- Sc4CSb2 [I4/mmm]: OFR2 density of states within about 0.2 eV of the Fermi energy 0.913 states/eV per atom
- In2Cu2Hf2Se5S [Pm], +1.5% uniaxial strain along [100]: PBEsol E_strain 0.519 meV per atom, σ (uniaxial, tension positive) 0.548 GPa
- PtV3 [Pm-3m]: HSE06 calculated bandgap energy 0.00 eV; vs observed: PtV3 (Pm-3n): band gap = 0 eV (a metal, no gap)
- RuBaO4 [I41/amd]: OFR2 (remark: doubtful) harmonic average of the effective mass of holes over crystal directions 4.537 mₑ
- SbSeI [Pnma], +2.25% biaxial strain in the (001) plane: rev-vdW-DF2 E_strain 3.428 meV per atom, mean in-plane stress σ∥ (positive = tensile) 0.757 GPa
- In3PAs2 [Immm]: MACE-MPA-0 (machine-learned potential) lowest Γ-point phonon frequency excluding acoustic modes (imaginary reported as negative) 48.73 cm⁻¹
- C22H18N4O6S2 [P21/c], [100] axis strained uniaxially by +1%: MACE-MPA-0+D3(BJ) (machine-learned potential) E_strain 0.141 meV per atom, σ (uniaxial, tension positive) 0.417 GPa
- NbTi2SSe5 [P3m1], +3% biaxial strain in the (0001) plane: rev-vdW-DF2 volume 22.0 Å^3/atom
- Sr3Fe2PbO9 [P-3m1]: PBEsol+DMFT largest screened d-shell local moment in the paramagnetic phase 3.763 μ_B, largest unscreened (instantaneous) d-shell local moment 3.922 μ_B
- Rb2SBr4 [I4/mmm]: rSCAN volume 37.7 Å^3/atom
- ScNb2Mg2 [I4/mmm]: SevenNet-0 (machine-learned potential) lowest Γ-point phonon frequency excluding acoustic modes (imaginary reported as negative) 56.57 cm⁻¹
- Mn4AgC2As [P-6m2]: PET-OMat-S (machine-learned potential) G_Hill 54.12 GPa, VRH-averaged elastic modulus E 145.9 GPa, single-crystal elastic constant C11 249.5 GPa, single-crystal elastic constant C12 126.9 GPa, single-crystal elastic constant C13 120.2 GPa, single-crystal elastic constant C33 210.2 GPa
- RuV5 [P4/mmm]: SevenNet-0 (machine-learned potential) single-crystal elastic constant C44 21.99 GPa, Poisson's ratio (Voigt–Reuss–Hill average) 0.424, longitudinal sound speed in the polycrystalline material 5.779 km/s, aggregate shear-wave velocity VS 2.100 km/s, Debye temperature derived from elastic moduli 298.4 K
- AlCa2Ba [Cmcm], in the BaCa2Sn lattice: HSE06 bulk modulus B0 19 GPa
- SnGeAs2 [I-42d]: r²SCAN (remark: doubtful: it relaxed to a cell whose proportions differ from the given one's by over 8%) formation enthalpy 0.16 eV per atom
- CdAg [Pm-3m], (001)-plane biaxial strain: +1.5%: PET-OMat-S (machine-learned potential) volume 19.6 Å^3/atom; vs observed: unstrained CdAg (Pm-3m): volume = 18.46 Å³/atom (diffraction)
- Cr2MnGeS6 [R3], R3 chemical order, 38% hetero-pairs: r2SCAN-L (remark: doubtful: it includes the strain energy of another functional's geometry) formation enthalpy -0.69 eV per atom
- SnPb2TeO4Br2 [Amm2], -2.4% biaxial strain in the (100) plane: LDA calculated minimum direct band gap 1.584 eV
- CuTmGe [P63mc], [11-20] axis strained uniaxially by +1.2%: PBEsol avg. transverse strain εT -0.550 %
- Sc2PSe [Pmmn], (001)-plane biaxial strain: +1.5%: r2SCAN+SOC density of states within about 0.2 eV of the Fermi energy 0.355 states/eV per atom
- C2H3AgClN [P21/m], at p = 3 GPa: rev-vdW-DF2 calculated bandgap energy 2.90 eV
- ZnCoBa2N [P4/mmm]: HSE06 formation enthalpy -0.10 eV per atom
- HfFe4Zr [F-43m], +2% uniaxial strain along [001]: PBEsol density of states within about 0.2 eV of the Fermi energy 0.857 states/eV per atom, spin polarization near the Fermi level -15.20 %, highest spin moment of any atom 1.710 μ_B, magnetocrystalline anisotropy energy (MAE, easy axis positive) 0.011 meV per atom, magnetocrystalline anisotropy energy density (positive for an easy axis) 0.131 MJ/m³, orbital moment of the most magnetic element 0.049 μ_B
- YCaB2Se6 [R-3]: BLYP (remark: doubtful: the average over energy may be far from the value at the Fermi level itself, and can even change the other way) density of states within about 0.2 eV of the Fermi energy 0.747 states/eV per atom